1. monoclinic Ga3ScO6 (No. 8), +3% equibiaxial strain in (001): DFT-LDA electron effective mass 0.28 electron masses
2. orthorhombic NbTaSe5 (No. 25): rSCAN electron effective mass 0.93 electron masses
3. monoclinic V2MnAg2F14 (No. 12): PBE+U formation energy -2.48 eV per atom
4. Ag: DFT-LDA elastic constant C44 58.39 GPa; vs measured: C44 = 46.1 GPa (single crystal)
5. monoclinic SiBr3 (No. 12), under +3.38% shear between [100] and [010]: rev-vdW-DF2 energy relative to the unstrained cell 0.801 meV/atom, shear stress 0.230 GPa
6. Ga4PAs3 (R3m): GW (G0W0 from PBE) theoretical band gap 1.28 eV; vs measured: Ga4PAs3 (alloy, F-43m): band gap = 1.72 eV (film, photoluminescence)
7. trigonal Zn2SeTe (No. 156): PET-OMAD-S (machine-learned potential) (remark: without LO-TO splitting) highest zone-center phonon 210 cm⁻¹
8. CuAu-ordered InAlAs2: DFT (PBEsol) electron effective mass 0.05 electron masses